When tetragonal CaAg2S2 [I41/amd, tetragonal] is calculated with PBEsol, the E_form is -0.9 eV atom⁻¹. We ran MS1 on SnGeC6 [P3m1] (remark: doubtful: it includes the strain energy of another functional's geometry) and found that its E_form is 1.3 eV atom⁻¹. When Ti3Si4C7 [R3m] is calculated with BEEF-vdW, the E_form is -0.2 eV atom⁻¹. When trigonal Mn2AlSi2 [P-3m1, trigonal] is calculated with HSE06 (remark: not the ground state), the E_form is 0.2 eV atom⁻¹. We ran HSE06 on hexagonal Nb4GaSiN2 [P-6m2, hexagonal] (remark: doubtful: it includes the strain energy of another functional's geometry) and found that its E_form is -0.8 eV atom⁻¹. When TaNiGe2 [P4/mmm] is calculated with HSE06, the E_form is 0.0 eV atom⁻¹. In experiments on KNO3 (Pnma), the formation enthalpy is -492.5 kJ/mol, or -1.021 eV/atom (298 K). We ran PBEsol on phase III KNO3 and found that its E_form is -1.1 eV atom⁻¹. When monoclinic CdP4 [P21/c, monoclinic] is calculated with r²SCAN+D4, the E_form is -0.1 eV atom⁻¹. When rhombohedral V3GaO6 [R3, rhombohedral] is calculated with SOGGA, the E_form is -2.1 eV atom⁻¹. When rhombohedral MgZnTiSnO6 [R3, rhombohedral] is calculated with PBEsol, the E_form is -2.3 eV atom⁻¹. We ran HSE06 on orthorhombic MgZnSiO4 [Cmc21, orthorhombic] and found that its E_form is -2.3 eV atom⁻¹. When rhombohedral K3Sc2AlSb3H3 [R3, rhombohedral] is calculated with PBEsol, the E_form is -0.4 eV atom⁻¹. We ran PBEsol on monoclinic Mg2Cd2Se3Te [Cm, monoclinic] and found that its E_form is -0.8 eV atom⁻¹. We ran r2SCAN on cubic LiScC [F-43m, cubic] and found that its E_form is -0.4 eV atom⁻¹. Experimentally, KTaO3 (perovskite, Pm-3m) has a formation enthalpy of -1408 kJ/mol (powder, calorimetry). When KTaO3 [Cmmm] is calculated with r2SCAN, the E_form is -2.9 eV atom⁻¹. When defect chalcopyrite CdGa2S4 is calculated with r2SCAN, the E_form is -0.9 eV atom⁻¹. We ran TPSS on rhombohedral Na2MgC2O6 [R-3m, rhombohedral] (remark: doubtful: it includes the strain energy of another functional's geometry) and found that its E_form is -1.9 eV atom⁻¹. We ran LDA on cubic TiTaNb2 [F-43m, cubic] and found that its E_form is 0.0 eV atom⁻¹. When SrAu2MgGe [Imm2] is calculated with PBEsol, the E_form is -0.6 eV atom⁻¹. We ran r²SCAN+D3(BJ)-ATM on rhombohedral YAsO3 [R3m, rhombohedral] and found that its E_form is -2.6 eV atom⁻¹. When tetragonal LiAgAl2Te4 [I-4, tetragonal] is calculated with PET-MAD-S 1.6 (machine-learned potential), the E_form is -0.7 eV atom⁻¹. When cubic HfPtZn2 [Fm-3m, cubic] is calculated with LAK, the E_form is -0.5 eV atom⁻¹. When monoclinic CdHgVO4 [Cm, monoclinic] is calculated with HSE06, the E_form is -1.5 eV atom⁻¹. When orthorhombic ordered Mg0.4Zn0.6Te [Imm2, orthorhombic] is calculated with HSE06 (remark: doubtful: it includes the strain energy of another functional's geometry), the E_form is -0.8 eV atom⁻¹. When TlIrS2 [R-3m] is calculated with PBEsol, the E_form is -0.4 eV atom⁻¹. When cubic Sn3As4 [I-43d, cubic] is calculated with PBEsol, the E_form is 0.1 eV atom⁻¹. When ZrHf3C4 [Pmmm] is calculated with PET-OMat-S (machine-learned potential), the E_form is -1.0 eV atom⁻¹. We ran r²SCAN+D3(BJ)-ATM on cubic RaZrO3 [Pm-3m, cubic] and found that its E_form is -3.6 eV atom⁻¹. When Pb2Zn3STe4 [R3m] is calculated with HSE06, the E_form is -0.4 eV atom⁻¹. When AgSeO3 [P21/m] is calculated with MACE-MPA-0 (machine-learned potential), the E_form is -0.5 eV atom⁻¹. We ran r2SCAN on tetragonal TiCrRu2Ir4 [P4/mmm, tetragonal] and found that its E_form is -0.3 eV atom⁻¹. When TiRu2In [Fm-3m] is calculated with LDA, the E_form is -0.3 eV atom⁻¹.